DFT results

Task: estimate the LDA result for ordered SnS1.5Se0.5 in No. 8 (Cm order with 38% unlike pairs).
Answer: atomic volume 22 A^3/atom

Task: estimate the PET-OMat-S (machine-learned potential) result for ordered Sc0.75In0.25N in No. 166 (+1.2% uniaxial strain along [1-100]).
Answer: atomic volume 12 A^3/atom

Q: What does vdW-DF-cx give for BiTaO4 (bismuth tantalate) in No. 65?
A: The atomic volume is 14 A^3/atom.
Measurements on BiTaO4 (Pnna) find a volume of 13.72 Å³/atom (diffraction).

Q: What does LDA give for AgBiO2 in No. 99?
A: The E_f is -0.8 eV per atom.

Q: What does MEAM (force field) give for MnFe5Ni6 in No. 123 (remark: without LO-TO splitting)?
A: The highest phonon wavenumber at q = 0 (without LO–TO splitting) is 267 cm-1.

Task: estimate the PET-OMat-S (machine-learned potential) result for ZnS in P63mc (-2% biaxial strain in the (0001) plane).
Answer: E(ε) − E(0) 7.673 meV atom⁻¹ and average in-plane stress (σxx + σyy)/2 (tensile > 0) -3.112 GPa

Q: What does MACE-MPA-0+D3(BJ) (machine-learned potential) give for YInO3 (yttrium indium oxide) in No. 155?
A: The atomic volume is 14 A^3/atom.
Experiment gives YInO3 (P63cm) a volume of 13.86 Å³/atom (diffraction).

Task: estimate the PET-OMAD-S (machine-learned potential) result for Hf2TiNb3N6 in No. 156.
Answer: elastic stiffness c44 200.6 GPa, VRH Poisson's ratio 0.272, aggregate compressional wave velocity VP 6.907 km s⁻¹, transverse elastic wave velocity in the polycrystal 3.868 km s⁻¹ and Debye temperature derived from elastic moduli 583.5 K

Task: estimate the PBE0 result for Lu2CH2 in No. 119.
Answer: calculated min. direct gap 2.823 eV

Task: estimate the r²SCAN result for Mo6InS8 in R-3.
Answer: calculated bandgap 0.0 eV

Q: What does PET-OMat-S (machine-learned potential) give for zincblende boron phosphide (-1.5% uniaxial strain along [111])?
A: The atomic volume is 12 A^3/atom.
When unstrained BP (F-43m) is measured, the volume is 11.68 Å³/atom (diffraction).

Task: estimate the MACE-MPA-0 (machine-learned potential) result for ordered PbS0.5Se0.25Te0.25 in No. 12.
Answer: atomic volume 30 A^3/atom

Q: What does HSE06@PBE give for AlAs (aluminum arsenide) (+3% uniaxial strain along [001])?
A: The calculated bandgap is 2.0 eV.
Experimentally, unstrained AlAs (F-43m) has a band gap of 2.16 eV.

Q: What does r²SCAN give for Nb4AlN5 in No. 12 (-1% biaxial strain in the (100) plane)?
A: The lattice constant a is 10.42 Å, the b lattice parameter is 3.029 Å, the lattice parameter c is 7.415 Å, the theoretical density is 7.580 g/cm^3, the average nearest-neighbor distance ⟨dNN⟩ is 2.075 Å and the smallest first-neighbour distance of aluminum is 1.948 Å.

Task: estimate the r²SCAN result for La2BiAlO6 in No. 123.
Answer: atomic volume 14 A^3/atom

Q: What does PET-OMat-S (machine-learned potential) give for ordered Sn0.5GeSi1.5N4 in No. 5 (remark: without LO-TO splitting)?
A: The highest phonon wavenumber at q = 0 (without LO–TO splitting) is 922 cm-1.